Calculated properties

- CsSb(BO₃)₂ (R3̄c, #167), species: H2O: r2SCAN meta-GGA energy given off on taking up H2O 0.89 eV per molecule, mass that the first step takes up as H2O 2.4 %
- Ca₇Mg₅Te₄O₂₄ (P1, #1): r2SCAN meta-GGA largest coupling of a longitudinal thickness vibration 0.7 %, largest longitudinal piezoelectric strain coefficient 2.8 pC/N, largest longitudinal piezoelectric stress coefficient 0.50 C/m², largest transverse coefficient e31,f of a clamped film 0.66 C/m², largest longitudinal piezoelectric voltage coefficient 20.5 mV m/N, largest harvesting figure e31,f²/ε 2.9 GPa
- 2H-molybdenum(IV) telluride: an independent-particle absorption spectrum (r²SCAN, shifted to HSE06's gap) electronic permittivity by independent particles 15.66, spread of the onset of absorption between polarisations 0.11 eV, absorption coefficient at 1310 nm 0.00 per μm, birefringence at 1310 nm 0.779, refractive index at 1310 nm 4.16, calculated height of the onset of absorption above the band gap 0.42 eV; vs experimental value: electronic permittivity 8.4 (2H, along c, 77 K, derived from reflectance at 1.6 um, liquid-nitrogen temperature), size of the birefringence 1.54 (roughly, negative, for light of 1,550 nm, by spectroscopic ellipsometry, on exfoliated multilayer flakes), refractive index 3.3 (2H, at 1550 nm, along c, spectroscopic ellipsometry)
- CaTaO₃(OH) (Cm, #8): r²SCAN+rVV10 density 5.41 g/cm³, energy above competing phases 54 meV/atom, cohesive energy 6.29 eV/atom
- SrRhPb3 (P4/nmm): GGA-PBEsol volume 28 Å³/atom
- antifluorite dirhodium phosphide: GGA-PBEsol logarithmic mean energy of the phonons that couple 20.2 meV, product of λ and the phonons' mean square energy 129 meV²
- BEL (C2/c, #15): r²SCAN, of the electrons alone, at long wavelengths refractive index 2.056, birefringence 0.078
- Ti5Si3O (P63/mcm): r2SCAN meta-GGA energy of formation -1.3 eV/atom
- LiCaP (Pnma): r²SCAN+rVV10 mass of the electrons' large polaron 0.613 mₑ, Fröhlich coupling α of the electrons 1.12, binding of the electrons' large polaron 46.3 meV, Fröhlich coupling α of the holes 0.94, binding of the holes' large polaron 39.0 meV, mean energy of the longitudinal polar phonons 41 meV
- YWN3 (R3c): r2SCAN meta-GGA calculated band gap 1.9 eV
- potassium isocyanate (Ima2, #46): r²SCAN+rVV10 energy of formation -1.1 eV/atom
- YScS₂I₂ (Pmm2, #25): vdW-DF-cx energy of formation -1.8 eV/atom
- GeAsTe (P3m1): r²SCAN, from the optical spectrum plasma energy of the free electrons 9.31 eV
- La₂Cu (Pnma, #62): r2SCAN meta-GGA energy of formation -0.1 eV/atom
- RbLuF4 (P4/mbm): r2SCAN meta-GGA electronic permittivity 2.04, lowest optical vibration at Γ -83 cm⁻¹, highest vibration at Γ, with the longitudinal shift 581 cm⁻¹
- La₃InAl₂H₁₈ (P3̄, #147): r²SCANh volume 10 Å³/atom